First-principles data

TM run on Ta₂SnO₆ (space group C2/m), -1.6% equibiaxial strain in (001) finished: calculated Eg (direct) = 2.742 eV
r²SCAN run on L21 TiFe₂Ga (remark: doubtful) finished: volumetric mass density = 7.202 g/cm3, average nearest-neighbor distance = 2.580 Å, lattice parameter a = 5.958 Å, mean distance d_avg of the 8 nearest atoms from the Fe site = 2.580 Å; vs experimental value: a = 5.854 Å (diffraction)
rev-vdW-DF2 run on BaPbI (space group R3̄m) finished: volume per atom = 43.4 Å^3/atom
mBEEF run on C₄H₆N₆O₃ (space group C2/c) finished: calculated Eg (direct) = 2.474 eV
HSE run on Mg₄Nb₂O₉ (space group P3) finished: formation energy = -2.79 eV/atom; vs experimental value: Mg4Nb2O9 (P-3c1): formation enthalpy -4424 kJ/mol (powder, DSC heat of reaction of MgO with Nb2O5)
LAK run on Ba₂Cu₂PSbF₂ (space group P4mm), fixed Ba₂Cu₂AsSbF₂ cell finished: density of electronic states g(E) within roughly 0.2 eV on either side of the Fermi level = 0.337 states/eV per atom
DFT-LDA run on LiScNiSi (space group F4̄3m) finished: calculated VBM–CBM gap = 0.80 eV
DFT-LDA run on ordered SnSe₀.₇₅Te₀.₂₅, sheet, biaxially strained in plane by +0.75% finished: calculated VBM–CBM gap = 1.03 eV
HSE run on GeAsSe (space group Pnna) finished: calculated VBM–CBM gap = 2.28 eV
r²SCAN run on Cs₃TaSe₃Te (space group Cmc2₁) finished: average electron effective mass = 1.00 m_e
r2SCAN+D3(BJ)-ATM run on YRu3AlSn (space group P63/mmc), +2.4% biaxial strain in the (0001) plane finished: volume per atom = 18.6 Å^3/atom
GGA-PBEsol run on YSbSe₃ (space group Cc) finished: mean distance d_avg of the 6 nearest atoms from the Y site = 2.906 Å
GGA-PBEsol run on NbVNi8 (space group Pmmm) finished: density of electronic states g(E) within roughly 0.2 eV on either side of the Fermi level = 1.472 states/eV per atom
PBEsol+SOC run on Mn₅Al₆ (space group Immm) finished: density of electronic states g(E) within roughly 0.4 eV on either side of the Fermi level = 0.730 states/eV per atom, largest atomic spin magnetic moment = 2.503 Bohr magnetons, largest orbital moment magnitude on any atom = 0.035 Bohr magnetons
HSE06+D3 run on SiCl₃ (space group R3̄), +2.25% shear deformation between [11̄00] and [112̄0] finished: calculated VBM–CBM gap = 6.40 eV
MACE-MPA-0 (machine-learned potential) run on Mn₂B (dimanganese boride) (space group Fddd), -1.5% equibiaxial strain in (100) finished: E_strain = 5.988 meV per atom, half-trace of the in-plane stress tensor (compression negative) = -7.444 GPa
GGA-PBEsol run on Sc₂Co₄MgZn (space group Amm2) finished: formation energy = -0.12 eV/atom
GGA-PBEsol run on NiAl₄ (space group I4/m) finished: volume per atom = 14.3 Å^3/atom
HSE run on SrTa₂O₆ (strontium metatantalate) (space group P4/mmm), +2% equibiaxial strain in (001) finished: volume per atom = 14.1 Å^3/atom; vs experimental value: unstrained SrTa2O6 (Pnma): volume 13.12 Å³/atom (diffraction)
MS2 run on RbCd2Zn2As3 (space group P-4m2) (remark: doubtful: it includes the strain energy of another functional's geometry) finished: formation energy = -0.21 eV/atom
optB86b-vdW run on rhombohedral chromium sesquiselenide, -2% equibiaxial strain in (0001) finished: magnetic moment = 1.20 μ_B/atom
r²SCAN run on PbMgS₂ (space group P3m1) finished: volumetric mass density = 4.359 g/cm3, average nearest-neighbor distance = 2.544 Å, lattice parameter a = 4.081 Å, cell parameter along the c axis = 7.809 Å, mean distance d_avg of the 4 nearest atoms from the Mg site = 2.470 Å
r²SCAN run on MnPt₆Ni₅ (space group Immm) (remark: doubtful: two programs disagree under PBEsol) finished: magnetic moment = 0.87 μ_B/atom
GGA-PBEsol run on HfFeNi6 (space group P4/mmm), +2% uniaxial strain along [001] finished: magnetic moment = 0.59 μ_B/atom